Simulation summary

r2SCAN meta-GGA predicts that Hf_Zr (15-fold site) in Zr3AlC (space group Cmcm, orthorhombic) (sublattice concentration 1/18) has an electronic density of states near the Fermi level (within about 0.4 eV) of 0.633 states/eV per atom.

HSE06 hybrid DFT predicts that As substituting for P in SrAgP (space group P63/mmc) (1 in 8) has a calculated widest band gap in the vicinity of the Fermi level of 0.833 eV and a calculated E_LUMO − E_HOMO of 0.833 eV.

DFT (PBEsol) gives a (10-10) thin film of Pd2AuCuSn4 (roughly 11 Å in thickness, outermost Sn sites occupied by Sb) a work function Φ of 4.66 eV.

HSE06 hybrid DFT predicts that a (100)-oriented surface of RuNbO4 (space group P-421m, tetragonal) (9.6 Å thick film) (remark: doubtful: it includes the strain energy of another functional's geometry) has an E_surf of 1.10 J m-2.

r2SCAN meta-GGA gives CaGe4O9 (space group C2, monoclinic) a ΔHf of -2.09 eV per atom.

TASK predicts that a (100)-oriented surface of LaSeCl (space group Pnma, orthorhombic) (11.3 Å thick film) has a VBM depth below vacuum of 5.97 eV.

OFR2 predicts that MgNb2Ir3 (space group P4/mmm, tetragonal) has an electronic density of states near the Fermi level (within about 0.2 eV) of 0.806 states/eV per atom.

r2SCAN meta-GGA gives a (11-20)-oriented surface of CsYMnBr6 (space group P312, trigonal) (14.0 Å thick film) a VBM depth below vacuum of 6.62 eV.

r2SCAN meta-GGA predicts that Ag_Pb in α-PbO (12.5% Ag-doped) has a total magnetic moment per cell of 1 Bohr magnetons and a largest local magnetic moment (spin contribution) of 0.403 Bohr magnetons.

PBEsol+DMFT predicts that a (001)-oriented surface of K2NiF4-type K2CoF4 (space group I4/mmm, tetragonal) (19.6 Å thick film) has a max. long-lived d moment (PM state) of 2.924 Bohr magnetons and a largest unscreened (instantaneous) d-shell local moment of 2.937 Bohr magnetons.

DFT (PBEsol) gives Ba2Pt3Zn6 (space group P-62m, hexagonal) an electronic density of states near the Fermi level (within about 0.4 eV) of 0.398 states/eV per atom, an isotropic shear modulus μ (Hill approximation) of 22.53 GPa, an E_VRH of 60.36 GPa, an elastic stiffness coefficient c11 of 108.7 GPa, an elastic stiffness coefficient c12 of 54.48 GPa and an elastic stiffness coefficient c13 of 44.26 GPa.

PET-MAD-S 1.6+D3(BJ) (machine-learned potential) gives Sn2Ge2S3Se5 (space group Pm) a bulk modulus K of 40 GPa.

r2SCAN meta-GGA predicts that a (100)-oriented surface of CaAuIn (space group Pnma, orthorhombic) (3.6 Å thick film) (remark: doubtful) has an electronic density of states near the Fermi level (within about 0.2 eV) of 0.548 states/eV per atom.

r2SCAN meta-GGA predicts that Cd_Cu in La2Cu2O5 (space group Pbam, orthorhombic) (sublattice concentration 1/8) (remark: doubtful: the cells may be in different spin or electronic states, so their differences needn't come from the stated change) has an energy of substitution of 0.21 eV.

HSE06 hybrid DFT predicts that a (110)-oriented surface of Y2SbTe (space group P4/mmm, tetragonal) (9.2 Å thick film) (remark: doubtful) has an electronic density of states near the Fermi level (within about 0.2 eV) of 0.316 states/eV per atom.

SevenNet-l3i5 (machine-learned potential) predicts that a (100)-oriented surface of Hf2PdSi2 (space group Immm, orthorhombic) (3.8 Å thick film) has an E_surf of 1.93 J m-2.

MACE-MPA-0 (machine-learned potential) gives Mg2LaPrPt2In6 (space group Pmm2) a bulk modulus K of 68 GPa.

N12 predicts that Mn substituting for Fe in LiFeAl2O6 (space group C2/m) (1 in 5) (remark: not the ground state; doubtful: it includes the strain energy of another functional's geometry) has an energy of substitution of -1.10 eV.

DFT (PBEsol) gives a (010)-oriented surface of ordered GaP0.5Sb0.5 (space group C2/m, monoclinic) (5.5 Å thick film) an E_surf of 0.71 J m-2.

DFT (PBEsol) gives Sr2Te3Se3 (space group Cm) (remark: doubtful) a static dielectric constant ε0 of 41.6.

HSE06+D3(BJ) gives W2Mo3S5Se5 (space group Cm) a calculated widest band gap in the vicinity of the Fermi level of 1.457 eV and a calculated E_LUMO − E_HOMO of 1.457 eV.

rVV10 gives a sheet of SrI2 (space group R-3m) (1 layer) an EA of 2.85 eV.

HSE06 hybrid DFT predicts that a (100)-oriented surface of CaCu2Zn2 (space group I4/mmm, tetragonal) (8.2 Å thick film) has a calculated E_gap of 0.00 eV.

HSE06 hybrid DFT gives TaNbInC (space group P-6m2, hexagonal) an electronic density of states near the Fermi level (within about 0.2 eV) of 0.336 states/eV per atom.

MS2 predicts that a 2D form of PtS2 (space group P63mc, hexagonal) (1-layer-thick film) has a calculated E_gap of 2.12 eV. In the lab, PtS2 (1T layered, P-3m1) shows a band gap of 1.03 eV (few layers, film, 3.8 nm, 77 K, STS).

WC gives Y2ScNiZn2 (space group P2/m, monoclinic) an electronic density of states near the Fermi level (within about 0.4 eV) of 0.768 states/eV per atom.

HSE12s predicts that a (100)-oriented surface of Na2PtTe2 (space group Cmc21, orthorhombic) (7.8 Å thick film) has a VBM depth below vacuum of 4.99 eV.

EAM (force field) predicts that Pd3Au8 (space group C2/m, monoclinic) has a lowest zone-center optical phonon frequency (negative if imaginary) of 40.86 cm^-1.

optB88-vdW predicts that Cd substituting for Au in Au4Cu4Ge (space group I4/mmm) (1 in 12) (remark: doubtful: it includes the strain energy of another functional's geometry) has an energy of substitution of 0.04 eV.

HSE06 hybrid DFT predicts that Cd3HgS3Se (space group Cm, monoclinic) has a calculated widest band gap in the vicinity of the Fermi level of 1.426 eV and a calculated E_LUMO − E_HOMO of 1.426 eV.

HISS gives the (110) surface of Ca4AgCuN2 (space group Amm2) (4.3 Å film) (remark: doubtful) a work function Φ of 3.39 eV.

HSE06 hybrid DFT gives In_Zn in stannite Cu2ZnGeSe4 (sublattice concentration 1/4) a calculated widest band gap in the vicinity of the Fermi level of 0.505 eV and a calculated E_LUMO − E_HOMO of 0.000 eV. As measured, undoped Cu2ZnGeSe4 (phase not stated) has a band gap of 1.63 eV (direct).